Calculated properties

Formula; Symmetry; Case; expt.; Theory; Remark; Result
rock-salt indium(III) arsenide; Fm-3m, #225; -; -; rSCAN; -; DOS within ~0.4 eV of E_F 0.497 states/eV per atom
MgHfNbC; P2/m, #10; superlattice, 1/1 stacking; -; OFR2; -; V/N 16.7 Å³/atom
Nb₄Te₄SeS; Cm, #8; superlattice, 1/1 stacking; -; r2SCAN meta-GGA; -; "mean nearest-neighbour (NN) distance of selenium for a coordination number of 4 2.676 Å; mean nearest-neighbour (NN) distance of sulfur for a coordination number of 4 2.563 Å"
Sr₄BiSbBr₂; P2/m, #10; superlattice, 1/1 stacking; -; PET-OMat-S (machine-learned potential); -; E_form -1.44 eV atom⁻¹
rock-salt MgSe; Fm-3m; -; formation enthalpy = -1.41 eV/atom (NaCl type (B1), 298 K); DFT (PBEsol); -; E_form -1.26 eV atom⁻¹
BaCaAu₆Ga₂; P4mm, #99; superlattice, 2/2 stacking; -; DFT (PBEsol); -; V/N 21.9 Å³/atom
MnSnNi₆; P4/mmm, #123; superlattice, 1/1 stacking; -; DFT (PBEsol); -; magnetic moment 0.57 μB per atom
Al₂Ga₂Se₃STe₂; Pm, #6; superlattice, 2/2 stacking; -; HSE06 hybrid DFT; -; E_form -0.78 eV atom⁻¹
IrCo₄Ni; C2, #5; -; -; PBEsol+DMFT; -; "largest paramagnetic-state d-shell local moment at long times 0.768 μB; largest instantaneous d-shell moment m_inst 1.627 μB; m*/m_band 1.944"
Ag₂AuSn; P3m1, #156; -; -; DFT-LDA; -; E_form 0.08 eV atom⁻¹
NbRu₃; P6₃/mmc, #194; -; -; r2SCAN meta-GGA; -; DOS within ~0.4 eV of E_F 1.132 states/eV per atom
TiSnSe₂S₂; Cm, #8; superlattice, 1/1 stacking; -; rev-vdW-DF2; -; DOS within ~0.4 eV of E_F 0.297 states/eV per atom
CoAu₂Ni₂; I4mm, #107; -; -; MACE-MPA-0 (machine-learned potential); -; E_form 0.13 eV atom⁻¹
Pb₃SeSI₂; P2/m, #10; superlattice, 2/2 stacking; -; r2SCAN meta-GGA; -; "theoretical density 6.384 g/cm^3; mean nearest-neighbour distance 2.968 Å; lattice parameter along the a axis 8.385 Å; unit-cell parameter b 4.350 Å; c-axis lattice parameter 14.27 Å; ∠(a, c) of the conventional cell 99.54 degrees"
NbCoSi; F-43m; -; -; DFT-LDA; -; V/N 14.1 Å³/atom
Cs6TeSe5; P31m; -; -; r2SCAN meta-GGA; -; "harmonic mean of the directional hole effective masses 1.821 m_0; median optical transition energy 6.164 eV"
NiZr; P2₁/m, #11; -; NiZr (Cmcm): formation enthalpy = -101 kJ/mol (give or take 0.016, by direct synthesis calorimetry); optB88-vdW; doubtful: it includes the strain energy of another functional's geometry; E_form -0.51 eV atom⁻¹
BeHgSi₂As₄; I-4, #82; -; -; MACE-MPA-0 (machine-learned potential); -; E_form -0.06 eV atom⁻¹
Ag₃Pt; Pm-3m, #221; -; -; DFT (PBEsol); -; V/N 16.1 Å³/atom
Cu₂AgIn; Pmmn, #59; -; -; DFT (PBEsol); -; V/N 15.0 Å³/atom
Zr2Ti2Mn3Rh; P4mm; 2 + 2 superlattice; -; PET-OMat-S (machine-learned potential); doubtful: it relaxed to a cell whose proportions differ from the given one's by over 8%; E_form -0.34 eV atom⁻¹
IrRhSi₂; P2₁/m, #11; superlattice, 1/1 stacking; -; PBEsol+SOC; -; theoretical band gap E_g 0.00 eV
Cr6SnGe; P-6m2; 1 + 1 superlattice; -; RPA@r2SCAN; -; E_form 0.16 eV atom⁻¹
PNBr₂; Cmc2₁, #36; -; -; PBEsol+D3(BJ); -; average electron effective mass 1.78 m_0
Ba₂Pt₂InSnGe₄; P4mm, #99; superlattice, 2/2 stacking; -; r2SCAN meta-GGA; -; DOS within ~0.4 eV of E_F 0.345 states/eV per atom
D022 NbAl3; I4/mmm; -; -; r2SCAN meta-GGA; -; V/N 15.8 Å³/atom
Sb2S2Te; -; sheet, two layers, parallel, S over Te; -; HSE12s; -; CBM depth below vacuum 4.78 eV
ScCuSi; P6₃/mmc, #194; -; -; DFT-LDA; -; DOS within ~0.4 eV of E_F 0.500 states/eV per atom
CdI2-type nickel(IV) oxide; -; -; -; HSE06 hybrid DFT; doubtful: it includes the strain energy of another functional's geometry; E_form -0.66 eV atom⁻¹
rock-salt cadmium(II) telluride; Fm-3m, #225; -; CdTe (F-43m): refractive index = 2.6 (approximate); DFT (PBEsol); -; "reflectance (589 nm) 44.13 %; RI at 589 nm 4.746; RI at 193 nm 1.760"
BaPdRuSiGe; C222; 2 + 2 superlattice; -; DFT-LDA; -; DOS within ~0.4 eV of E_F 0.375 states/eV per atom
Y₂SnGe; C2/m, #12; superlattice, 2/2 stacking; -; HSE06 hybrid DFT; -; E_form -0.92 eV atom⁻¹